KV3O8 (P21/m): calculated and measured properties

Direct gap: measured: 2.23 eV (smallest direct gap, powder, diffuse reflectance) | calculated: GW (G0W0@r2SCAN) 3.80 eV; HSE 3.62 eV; r2SCAN+rVV10 2.47 eV; r²SCAN 2.47 eV
Band gap: measured: 1.91 eV (powder, diffuse reflectance) | calculated: r²SCAN 2.31 eV; r2SCAN+rVV10 2.31 eV; DD-RSH-CAM 5.02 eV; DD-r2SCANH 4.34 eV; HSE 3.46 eV; GW (G0W0@r2SCAN) 3.60 eV